Zn$_{2}$HgS$_{2}$Te (Imm2) was studied in r²SCAN, where its theoretical smallest direct gap equals 0.576 eV.

Experimentally, IrSi (Pnma) has a work function of 5.08 eV (photoemission in UHV). Within vdW-DF3-opt1, the (010) MnP-type IrSi surface (Pnma) (8.1 Å film) is found to have a work function of 5.13 eV.